{"compound": "Pd8NbTi", "space_group": "P4/m", "system": "under 6 GPa pressure", "method": "PBEsol", "density of electronic states g(E) within roughly 0.2 eV on either side of the Fermi level [states/eV per atom]": 0.883}
{"compound": "Hf4Pt3Au", "space_group": "Pm", "method": "LDA", "density of electronic states g(E) within roughly 0.2 eV on either side of the Fermi level [states/eV per atom]": 0.517}
{"compound": "CuPd2Ir3", "space_group": "P-3m1", "system": "under 3 GPa pressure", "method": "WC", "density of electronic states g(E) within roughly 0.2 eV on either side of the Fermi level [states/eV per atom]": 1.360}
{"compound": "Co4N", "space_group": "Pm-3m", "system": "under 8 GPa pressure", "method": "r2SCAN", "density of electronic states g(E) within roughly 0.2 eV on either side of the Fermi level [states/eV per atom]": 0.991, "spin polarization near the Fermi level [%]": -79.81, "largest atomic spin magnetic moment [μB]": 2.073, "measured": "Co4N (Pm-3m): ordered moment = 1.48 μB (film, for Co, 300 K, XMCD)"}
{"compound": "InB3NP3", "space_group": "Pm", "system": "in the unit cell of GaB3NP3", "method": "LDA", "density of electronic states g(E) within roughly 0.2 eV on either side of the Fermi level [states/eV per atom]": 0.163}
{"compound": "Co2NiPd3", "space_group": "P3m1", "method": "LDA", "density of electronic states g(E) within roughly 0.2 eV on either side of the Fermi level [states/eV per atom]": 1.192, "spin polarization near the Fermi level [%]": -69.12, "largest atomic spin magnetic moment [μB]": 1.903}
{"compound": "Hf2S", "space_group": "P63/mmc", "system": "[0001], [11-20] shear strain component = +0.75%", "method": "BLYP", "density of electronic states g(E) within roughly 0.2 eV on either side of the Fermi level [states/eV per atom]": 0.463}
{"compound": "MnS", "space_group": "P63/mmc", "method": "LDA", "remark": "not the ground state", "density of electronic states g(E) within roughly 0.2 eV on either side of the Fermi level [states/eV per atom]": 0.654, "mean Fermi velocity ⟨v_F⟩ [10⁵ m/s]": 3.265, "spin polarization near the Fermi level [%]": -23.23, "largest atomic spin magnetic moment [μB]": 2.186, "measured": "MnS (α, Fm-3m): ordered moment = 5 μB (for Mn, 4.2 K)"}
{"compound": "Al6Cu2CoIr", "space_group": "P3m1", "method": "LDA", "density of electronic states g(E) within roughly 0.2 eV on either side of the Fermi level [states/eV per atom]": 0.240}
{"compound": "InNiAuAg", "space_group": "P3m1", "method": "r2SCAN-L", "density of electronic states g(E) within roughly 0.2 eV on either side of the Fermi level [states/eV per atom]": 0.531, "mean Fermi velocity ⟨v_F⟩ [10⁵ m/s]": 5.635}
{"compound": "MoTi3Si4", "space_group": "Pm", "system": "ε_biax = -4.5% in the (001) plane, all other strains zero", "method": "OFR2", "density of electronic states g(E) within roughly 0.2 eV on either side of the Fermi level [states/eV per atom]": 0.511}
{"compound": "B5N3As2", "space_group": "Cm", "system": "ε_biax = +2% in the (001) plane, all other strains zero", "method": "PBEsol", "density of electronic states g(E) within roughly 0.2 eV on either side of the Fermi level [states/eV per atom]": 0.018, "strain energy E_s [meV atom⁻¹]": 10.80, "average in-plane stress (tensile positive) [GPa]": 9.932}